Calculations on PtIrBa2O6 (Fm-3m, No. 225) with PET-OMat-S (machine-learned potential) (remark: not the ground state; without LO-TO splitting) yield a highest phonon wavenumber at q = 0 (without LO–TO splitting) of 524 cm⁻¹.
Calculations on TiCs2F4Cl2 (C2/m, No. 12) (at 2 GPa) with r²SCAN (remark: without LO-TO splitting) yield a highest phonon wavenumber at q = 0 (without LO–TO splitting) of 590 cm⁻¹.
Calculations on Ni2Ti (Cmcm, No. 63) (+2% uniaxial strain along [010]) with MEAM (force field) (remark: doubtful: it relaxed to a cell whose proportions differ from the given one's by over 8%; without LO-TO splitting) yield a highest phonon wavenumber at q = 0 (without LO–TO splitting) of 302 cm⁻¹.
Calculations on Ti2ZrSSe5 (P3m1, No. 156) with r2SCAN+rVV10 (remark: without LO-TO splitting) yield a highest phonon wavenumber at q = 0 (without LO–TO splitting) of 342 cm⁻¹.
With PET-OMat-S (machine-learned potential), we obtain for InWHf2 (P4/mmm, No. 123) (remark: without LO-TO splitting) a highest phonon wavenumber at q = 0 (without LO–TO splitting) of 166 cm⁻¹.
With PET-OMat-S (machine-learned potential), we obtain for TaNb3RuN5 (P3m1) (remark: without LO-TO splitting) a highest phonon wavenumber at q = 0 (without LO–TO splitting) of 645 cm⁻¹.
Calculations on LiH2I (Pmmn, No. 59) with BEEF-vdW (remark: without LO-TO splitting) yield a highest phonon wavenumber at q = 0 (without LO–TO splitting) of 4471 cm⁻¹.
With rev-vdW-DF2, we obtain for PdIn (P6_3/mmc, No. 194) (on the lattice of InCu) (remark: without LO-TO splitting) a highest phonon wavenumber at q = 0 (without LO–TO splitting) of 334 cm⁻¹.
With LDA, we obtain for Al2Pd2VTa (P-4m2, No. 115) (remark: without LO-TO splitting) a highest phonon wavenumber at q = 0 (without LO–TO splitting) of 331 cm⁻¹.
With SevenNet-l3i5 (machine-learned potential), we obtain for AgSc4AlSe8 (P-42m) (remark: without LO-TO splitting) a highest phonon wavenumber at q = 0 (without LO–TO splitting) of 345 cm⁻¹.
Calculations on GdAsO4 (gadolinium orthoarsenate) (I4_1/amd, No. 141) (+1.12% shear strain between [110] and [001]) with PBE0 (remark: without LO-TO splitting) yield a highest phonon wavenumber at q = 0 (without LO–TO splitting) of 895 cm⁻¹. When unstrained GdAsO4 (I41/amd) is measured, the highest zone-centre phonon is 887 cm⁻¹ (polarised Raman).
Calculations on Ga5InSb6 (P3m1, No. 156) (-1% biaxial strain in the (10-10) plane) with r²SCAN (remark: without LO-TO splitting) yield a highest phonon wavenumber at q = 0 (without LO–TO splitting) of 225 cm⁻¹.
Calculations on CdAg2GeTe2Se2 (C2, No. 5) (+0.75% biaxial strain in the (100) plane) with r²SCAN (remark: without LO-TO splitting) yield a highest phonon wavenumber at q = 0 (without LO–TO splitting) of 251 cm⁻¹.
Calculations on AlB2-type vanadium diboride (+3% uniaxial strain along [0001]) with HSE06 (remark: without LO-TO splitting) yield a highest phonon wavenumber at q = 0 (without LO–TO splitting) of 962 cm⁻¹.
With r²SCAN, we obtain for AuNiRhTa (I-4m2, No. 119) (remark: without LO-TO splitting) a highest phonon wavenumber at q = 0 (without LO–TO splitting) of 200 cm⁻¹.
With PET-OMat-S (machine-learned potential), we obtain for MgSr2S3 (P-3m1, No. 164) (remark: without LO-TO splitting) a highest phonon wavenumber at q = 0 (without LO–TO splitting) of 304 cm⁻¹.
With LDA, we obtain for rock-salt quicklime (+1.6% uniaxial strain along [110]) (remark: without LO-TO splitting) a highest phonon wavenumber at q = 0 (without LO–TO splitting) of 300 cm⁻¹. In experiments on unstrained CaO (Fm-3m), the highest zone-centre phonon is 311 cm⁻¹.
With PET-OMat-S (machine-learned potential), we obtain for Hg4CdMgTe6 (P3m1, No. 156) (+0.5% biaxial strain in the (0001) plane) (remark: without LO-TO splitting) a highest phonon wavenumber at q = 0 (without LO–TO splitting) of 244 cm⁻¹.
With r²SCAN, we obtain for Ga2Al3As3Sb2 (Imm2) (remark: without LO-TO splitting) a highest phonon wavenumber at q = 0 (without LO–TO splitting) of 369 cm⁻¹.
With LDA, we obtain for Al2GaAs3 (Immm, No. 71) (remark: without LO-TO splitting) a highest phonon wavenumber at q = 0 (without LO–TO splitting) of 247 cm⁻¹.
Calculations on AlAu (P-6m2, No. 187) with EAM (force field) (remark: without LO-TO splitting) yield a highest phonon wavenumber at q = 0 (without LO–TO splitting) of 227 cm⁻¹.
Calculations on SnCd5S4Se2 (P-3m1, No. 164) with r²SCAN (remark: without LO-TO splitting) yield a highest phonon wavenumber at q = 0 (without LO–TO splitting) of 258 cm⁻¹.
Calculations on Ga2InBAs4 (Pmm2, No. 25) with PBEsol (remark: without LO-TO splitting) yield a highest phonon wavenumber at q = 0 (without LO–TO splitting) of 549 cm⁻¹.
Calculations on FeB (iron monoboride) (Pnma, No. 62) (on the lattice of VB) with HSE06 (remark: doubtful; without LO-TO splitting) yield a highest phonon wavenumber at q = 0 (without LO–TO splitting) of 945 cm⁻¹.
Calculations on BSi2P (I-42d, No. 122) (at 8 GPa) with PBEsol (remark: without LO-TO splitting) yield a highest phonon wavenumber at q = 0 (without LO–TO splitting) of 821 cm⁻¹.
Calculations on SnHfO3 (R3m) (-4.5% biaxial strain in the (0001) plane) with PBEsol (remark: without LO-TO splitting) yield a highest phonon wavenumber at q = 0 (without LO–TO splitting) of 681 cm⁻¹.
With PBEsol, we obtain for theta-Al2O3 (C2/m) (remark: without LO-TO splitting) a highest phonon wavenumber at q = 0 (without LO–TO splitting) of 819 cm⁻¹. In experiments on Al2O3 (corundum, R-3c), the highest zone-centre phonon is 751 cm⁻¹ (ceramic, Raman backscattering).
Calculations on B2 AuMg (Pm-3m) (+1.5% biaxial strain in the (001) plane) with HSE06 (remark: doubtful: the k-mesh, or the interpolation on it, may be too coarse; without LO-TO splitting) yield a highest phonon wavenumber at q = 0 (without LO–TO splitting) of 190 cm⁻¹.
With GFN1-xTB (tight binding), we obtain for AlBi3Se6 (R3m, No. 160) (remark: without LO-TO splitting) a highest phonon wavenumber at q = 0 (without LO–TO splitting) of 277 cm⁻¹.
With LDA, we obtain for NbBrCl (P3m1) (on the lattice of VBrCl) (remark: doubtful: a missing or small moment may come from starting with too little spin, or none; without LO-TO splitting) a highest phonon wavenumber at q = 0 (without LO–TO splitting) of 270 cm⁻¹.
With HSE06, we obtain for InTlThF6 (P-6, No. 174) (-1.5% biaxial strain in the (0001) plane) (remark: without LO-TO splitting) a highest phonon wavenumber at q = 0 (without LO–TO splitting) of 449 cm⁻¹.
Calculations on Ca5SeS3Te (Cm, No. 8) (on the lattice of Sr5SeS3Te) with PBEsol (remark: without LO-TO splitting) yield a highest phonon wavenumber at q = 0 (without LO–TO splitting) of 202 cm⁻¹.